Computed values

formula; symmetry; system; observed; theory; result
BaSrNb₄O₁₂; No. 10; -; Ba0.5Sr0.5Nb2O6 (alloy, P4bm): smallest direct gap 4.4 eV (photoelectrolysis quantum efficiency); N12-SX; computed lowest direct bandgap 4.787 eV
Ti₂Au₂AlGa; No. 115; -; -; r2SCAN; computed lowest direct bandgap 0.821 eV
Hf₂Ti₂SnS₁₀; No. 12; +2.4% equibiaxial strain in (100); -; GLLB-SC; computed lowest direct bandgap 1.461 eV
CdHg2Zn2Te5; R3m; -; -; HLE16; computed lowest direct bandgap 0.722 eV
Ag2TeCl6; R-3; -0.5% biaxial strain in the (11-20) plane; -; rev-vdW-DF2; computed lowest direct bandgap 2.342 eV
cubic double perovskite Sr2WCdO6; Fm-3m; -; -; M06-HF; computed lowest direct bandgap 11.23 eV
HfSe₂; No. 166; -; HfSe2 (1T, P-3m1): smallest direct gap 2.02 eV (reflectivity); PBEsol0; computed lowest direct bandgap 2.826 eV
CsMg₄SbAs₂; No. 123; +1% equibiaxial strain in (100); -; DSH; computed lowest direct bandgap 1.804 eV
Ge₂Bi₂Te₅; No. 8; -; -; evGW0@PBEsol; computed lowest direct bandgap 0.632 eV
Hf₂SnGeO₈; No. 65; -; -; HSE06; "computed lowest direct bandgap 3.740 eV; harmonic mean of the directional hole effective masses 1.686 m₀"
Sr₄PbSe₅; No. 139; -; -; TASK; computed lowest direct bandgap 2.353 eV
C₁₈H₁₀Cl₂O₂S₂; No. 2; -3.6% [100] uniaxial strain, lateral dimensions fixed; unstrained C18H10Cl2O2S2 (P-1): optical gap 2.08 eV (295 K, optical spectroscopy); TASK; computed lowest direct bandgap 1.542 eV
ZnAl₂HfN₄; No. 6; -; -; HSE06@PBE; computed lowest direct bandgap 3.826 eV
S; No. 14; +1% equibiaxial strain in (010); -; GW (G0W0 from PBEsol); computed lowest direct bandgap 3.557 eV
NaCuSe; No. 194; -; -; r2SCANh; computed lowest direct bandgap 1.197 eV
CsLiZrF₆; No. 149; +3% biaxial (0001) strain at constant perpendicular cell length; -; HSE06; "computed lowest direct bandgap 9.081 eV; harmonic mean of the directional hole effective masses 2.729 m₀; E(ε) − E(0) 4.309 meV per atom; ⟨σ_∥⟩ (tension positive) 1.520 GPa"